formula & space group & system & functional & remark & atomic volume [Å3/atom] & measured \\
\hline
orthorhombic IrTi₂Ge₅ & C222 & - & PBEsol & - & 15.2 & - \\
tetragonal CoCsO₂ & P4/nmm & - & rev-vdW-DF2+U & not the ground state; doubtful: it relaxed to a cell whose proportions differ from the given one's by over 8% & 17.1 & - \\
rhombohedral CsHS & R3m & - & PBEsol & - & 29.5 & - \\
cubic PdTiGe & F4̄3m & - & SevenNet-0+D3(BJ) (machine-learned potential) & - & 17.0 & PdTiGe (P-62m): volume 15.52 Å³/atom (293 K, diffraction) \\
YTi3B8 & P6/mmm & - & PET-OMAD-S (machine-learned potential) & - & 9.3 & - \\
orthorhombic SnSiO₄ & Pmmm & - & rigid-ion Morse (force field) & - & 10.2 & - \\
C2INO & P-1 & at 8 GPa & PET-OMat-S+D3(BJ) (machine-learned potential) & - & 14.5 & - \\
triclinic MoMnTa₈ & P1̄ & at 5 GPa & PBEsol & - & 16.3 & - \\
AuBiW2O8 & I-4 & - & WC & - & 13.5 & - \\
TiMoPtAl3 & Amm2 & - & PET-OMat-S (machine-learned potential) & - & 15.3 & - \\
trigonal LaSr & P3̄m1 & - & PBEsol & - & 42.2 & - \\
ZrTe & P-6m2 & -1.5% uniaxial strain along [11-20] & LAK & - & 25.0 & unstrained ZrTe (P-6m2): volume 23.68 Å³/atom (diffraction) \\
2H-SnS₂ & P3̄m1 & - & PET-MAD-S 1.6+D3(BJ) (machine-learned potential) & - & 22.9 & - \\
orthorhombic NbAlO₄ & Cmmm & [100] axis strained uniaxially by -3% & MACE-MPA-0+D3(BJ) (machine-learned potential) & - & 10.3 & - \\
Ca3CoO6 & C2/m & - & r²SCAN+rVV10 & - & 12.0 & - \\
cubic spinel In₂CdO₄ & - & +2.4% equibiaxial strain in (111) & r²SCAN & - & 14.3 & unstrained In2CdO4 (Fd-3m): volume 13.75 Å³/atom (diffraction) \\